First-principles data

NiLa5I5 (C2/m) by DFT-HSE06 => calculated band gap 0.00 eV
chalcopyrite GaCuTe2 (I-42d) by DD-RSH-CAM with spin-orbit coupling => calculated band gap 1.40 eV [expt.: band gap 1.24 eV (chalcopyrite)]
ZnErCsTe3 (Cmcm) by DFT-HSE06 (remark: 4f levels left out) => calculated band gap 2.14 eV [expt.: band gap 2.12 eV (approximate value)]
defect chalcopyrite Al2ZnTe4 by DD-r2SCANH with spin-orbit coupling => calculated band gap 2.46 eV
Al2MgO4 (P21/m) by DFT-r2SCAN => calculated band gap 5.52 eV
ordered In0.5Ga1.5O3 (Cm) by r2SCANh => calculated band gap 3.56 eV [expt.: In0.5Ga1.5O3 (alloy, monoclinic beta-Ga2O3 type (dominant), C2/m): band gap 4.55 eV (film)]
monoclinic CuF2 by r2SCAN+U => calculated band gap 2.89 eV
Al2Si2O7 (C2/c) by DD-r2SCANH => calculated band gap 9.52 eV
ZnMg2Te3 (Cc) by evGW0 => calculated band gap 3.62 eV
GaZnAsS (R3m) by DFT-HSE06 => calculated band gap 1.92 eV
In2ZnGeN4 (I-42m) by DD-RSH-CAM with spin-orbit coupling => calculated band gap 1.65 eV
RuBiTe (P21/c) by DFT-r2SCAN => calculated band gap 0.44 eV
I-WCu2Se4 by an optimally tuned hybrid with spin-orbit coupling => calculated band gap 2.12 eV
Ga4Mg2Si5O18 (Cccm) by DFT-HSE06 => calculated band gap 6.08 eV
CuAu-ordered Ga0.5Al0.5As by DFT-HSE06 => calculated band gap 1.88 eV
Ba2Si3O8 (P21/c) by r2SCAN+rVV10 => calculated band gap 5.14 eV